DFT (r2SCAN) run on USb (Pm-3m, cubic) finished: elastic constant C12 = 60.43 GPa, elastic constant C44 = 29.17 GPa, largest spin moment on one atom = 2.720 μB, Poisson's ratio (Hill average) = 0.336, longitudinal speed of sound in a polycrystal = 3.276 km/s, transverse speed of sound in a polycrystal = 1.628 km/s; vs lab value: USb (rock-salt, Fm-3m): ordered moment 2.82 μB (for U, neutron scattering)
DFT (PBEsol) run on GaCo2Ti (Fm-3m, cubic) finished: elastic constant C12 = 168.4 GPa, elastic constant C44 = 126.7 GPa, largest spin moment on one atom = 0.582 μB, Poisson's ratio (Hill average) = 0.307, longitudinal speed of sound in a polycrystal = 6.294 km/s, transverse speed of sound in a polycrystal = 3.320 km/s
DFT (PBEsol) run on GaCo2Fe (P4/mmm, tetragonal) finished: elastic constant C12 = 96.56 GPa, elastic constant C13 = 184.9 GPa, elastic constant C33 = 248.5 GPa, elastic constant C44 = 147.2 GPa, largest spin moment on one atom = 2.725 μB, magnetocrystalline anisotropy (positive for an easy axis) = -0.055 meV/atom
DFT (PBEsol) run on TiFe2Cd (P4/mmm) (remark: doubtful) finished: elastic constant C12 = 91.13 GPa, elastic constant C13 = 145.8 GPa, elastic constant C33 = 191.1 GPa, elastic constant C44 = 125.1 GPa, largest spin moment on one atom = 1.472 μB, magnetocrystalline anisotropy (positive for an easy axis) = 0.122 meV/atom
DFT (r2SCAN) run on MnU2 (P6/mmm, hexagonal) (remark: doubtful) finished: elastic constant C12 = 100.3 GPa, elastic constant C13 = -9.39 GPa, elastic constant C33 = 366.2 GPa, elastic constant C44 = 153.9 GPa, largest spin moment on one atom = 3.194 μB, Poisson's ratio (Hill average) = 0.103
DFT (r2SCAN) run on L12 AlNi3 finished: elastic constant C12 = 165.1 GPa, elastic constant C44 = 150.6 GPa, largest spin moment on one atom = 0.328 μB, Poisson's ratio (Hill average) = 0.287, longitudinal speed of sound in a polycrystal = 6.592 km/s, transverse speed of sound in a polycrystal = 3.603 km/s; vs lab value: C12 148 GPa (γ'), C44 125 GPa (quoted from Yoo), ordered moment 0.075 μB (cubic Cu3Au type (L1_2), for Ni, magnetisation), Poisson's ratio 0.308 (γ', polycrystalline average)
DFT (PBEsol) run on NiIrCo2 (P4/mmm, tetragonal) finished: elastic constant C12 = 182.7 GPa, elastic constant C13 = 184.6 GPa, elastic constant C33 = 348.6 GPa, elastic constant C44 = 167.2 GPa, largest spin moment on one atom = 1.544 μB, magnetocrystalline anisotropy (positive for an easy axis) = -0.139 meV/atom
rVV10 run on TiFe2In (P4/mmm) finished: elastic constant C12 = 75.43 GPa, elastic constant C13 = 118.7 GPa, elastic constant C33 = 176.8 GPa, elastic constant C44 = 104.5 GPa, largest spin moment on one atom = 0.922 μB, magnetocrystalline anisotropy (positive for an easy axis) = -0.023 meV/atom
DFT (r2SCAN) run on AlCoRuNb (F-43m, cubic) finished: elastic constant C12 = 169.4 GPa, elastic constant C44 = 122.9 GPa, largest spin moment on one atom = 1.204 μB, Poisson's ratio (Hill average) = 0.304, longitudinal speed of sound in a polycrystal = 6.430 km/s, transverse speed of sound in a polycrystal = 3.413 km/s
DFT (PBEsol) run on InCo2Ge (Fm-3m, cubic) finished: elastic constant C12 = 127.4 GPa, elastic constant C44 = 3.87 GPa, largest spin moment on one atom = 0.695 μB, Poisson's ratio (Hill average) = 0.457
DFT (r2SCAN) run on VO2 (Fm-3m, cubic) finished: elastic constant C12 = 159.9 GPa, elastic constant C44 = 63.98 GPa, largest spin moment on one atom = 1.178 μB, Poisson's ratio (Hill average) = 0.343, longitudinal speed of sound in a polycrystal = 8.755 km/s, transverse speed of sound in a polycrystal = 4.280 km/s
DFT (r2SCAN) run on TiRhCoCu (F-43m) finished: elastic constant C12 = 167.4 GPa, elastic constant C44 = 101.3 GPa, largest spin moment on one atom = 1.304 μB, Poisson's ratio (Hill average) = 0.362
DFT (PBEsol) run on CoMnSi (I4mm, tetragonal), on the lattice of MnCoGe finished: elastic constant C12 = 60.23 GPa, elastic constant C13 = 121.5 GPa, elastic constant C33 = 195.6 GPa, elastic constant C44 = 100.4 GPa, largest spin moment on one atom = 2.115 μB, Poisson's ratio (Hill average) = 0.277; vs lab value: unstrained CoMnSi (TiNiSi type, Pnma): ordered moment 3 μB (for Mn, approximate)
DFT (PBEsol) run on ZnCo2Fe (Fm-3m, cubic) finished: elastic constant C12 = 184.9 GPa, elastic constant C44 = 156.9 GPa, largest spin moment on one atom = 2.623 μB, Poisson's ratio (Hill average) = 0.321
DFT (r2SCAN) run on Ni3Co (I4/mmm, tetragonal) finished: elastic constant C12 = 191.1 GPa, elastic constant C13 = 183.0 GPa, elastic constant C33 = 300.9 GPa, elastic constant C44 = 148.1 GPa, largest spin moment on one atom = 1.964 μB, orbital moment of the most magnetic element = 0.082 μB; vs lab value: Ni3Co (alloy, Fm-3m): ordered moment 1.9 μB (for Co, neutron diffuse scattering)
DFT (r2SCAN) run on Y2CoNi (P4/mmm) finished: elastic constant C12 = 45.05 GPa, elastic constant C13 = 41.32 GPa, elastic constant C33 = 155.4 GPa, elastic constant C44 = 38.58 GPa, largest spin moment on one atom = 1.401 μB, Poisson's ratio (Hill average) = 0.260
DFT (r2SCAN) run on MnAu2 (I4/mmm) finished: elastic constant C12 = 126.0 GPa, elastic constant C13 = 116.6 GPa, elastic constant C33 = 184.2 GPa, elastic constant C44 = 58.10 GPa, largest spin moment on one atom = 4.223 μB, Poisson's ratio (Hill average) = 0.380; vs lab value: ordered moment 3.04 μB (tetragonal, for Mn, 290 K)
DFT (r2SCAN) run on Co3Si (Pm-3m, cubic) finished: elastic constant C12 = 148.8 GPa, elastic constant C44 = 131.1 GPa, largest spin moment on one atom = 1.580 μB, Poisson's ratio (Hill average) = 0.318
DFT (r2SCAN) run on Co3Ti (I4/mmm, tetragonal) (remark: doubtful) finished: elastic constant C12 = 184.2 GPa, elastic constant C13 = 177.4 GPa, elastic constant C33 = 179.9 GPa, elastic constant C44 = 107.4 GPa, largest spin moment on one atom = 1.583 μB, Poisson's ratio (Hill average) = 0.393
DFT (r2SCAN) run on NiCo2Fe (P4/mmm, tetragonal), on the lattice of WCo2Ni finished: elastic constant C12 = 148.3 GPa, elastic constant C13 = 158.2 GPa, elastic constant C33 = 195.3 GPa, elastic constant C44 = 138.2 GPa, largest spin moment on one atom = 2.980 μB, Poisson's ratio (Hill average) = 0.341
DFT (PBEsol) run on GaCo2Ge (Fm-3m, cubic), on the lattice of Co2AlGe finished: elastic constant C12 = 170.8 GPa, elastic constant C44 = 70.48 GPa, largest spin moment on one atom = 0.601 μB, Poisson's ratio (Hill average) = 0.357, longitudinal speed of sound in a polycrystal = 5.648 km/s, transverse speed of sound in a polycrystal = 2.663 km/s
optB88-vdW run on L12 Pt3Co finished: elastic constant C12 = 183.7 GPa, elastic constant C44 = 101.6 GPa, largest spin moment on one atom = 1.912 μB, Poisson's ratio (Hill average) = 0.337, longitudinal speed of sound in a polycrystal = 4.272 km/s, transverse speed of sound in a polycrystal = 2.118 km/s; vs lab value: C44 102 GPa (L12 ordered (Cu3Au type), single crystal, 300 K, inelastic neutron scattering), ordered moment 1.64 μB (for Co, polarized neutron diffraction)
DFT (r2SCAN) run on CdNi3 (I4/mmm, tetragonal), on the lattice of Ni3Ga finished: elastic constant C12 = 244.7 GPa, elastic constant C13 = 294.1 GPa, elastic constant C33 = 345.0 GPa, elastic constant C44 = 145.7 GPa, largest spin moment on one atom = 0.571 μB, Poisson's ratio (Hill average) = 0.386
DFT (PBEsol) run on In4Fe3Mn (P4/mmm, tetragonal) finished: elastic constant C12 = 70.64 GPa, elastic constant C13 = 92.49 GPa, elastic constant C33 = 103.9 GPa, elastic constant C44 = 65.91 GPa, Poisson's ratio (Hill average) = 0.338, longitudinal speed of sound in a polycrystal = 4.147 km/s